compound, symmetry, system, method, result, observed
Zn4CdSe5, I-4, (312) surface, r2SCAN meta-GGA, specific surface energy 0.41 J m⁻², -
Ga2PbO4, Ama2, -, "r²SCAN, Reuss's bound at 300 K", "BR (300 K, r2SCAN) 63.8 GPa", -
double perovskite WMgSr2O6, I4/m, -, "r²SCAN, harmonic", "min ω_opt(Γ) (r2SCAN, < 0 if imaginary) 26 cm^-1; r2SCAN maximum zone-center phonon frequency without the nonanalytic correction 853 cm^-1; lowest r2SCAN vibrational frequency among modes that double the unit cell (negative for an imaginary mode) 33 cm^-1; frequency of the leading phonon instability in r²SCAN (negative, 0 if no mode is unstable) 0 cm^-1; highest phonon frequency calculated with r2SCAN 854 cm^-1; average phonon frequency ⟨ω⟩ calculated with r2SCAN 335 cm^-1", "highest zone-centre phonon = 857 cm⁻¹ (powder, Raman)"
ScNdGe, I4/mmm, -, r²SCAN+rVV10, bulk elastic modulus 73 GPa, -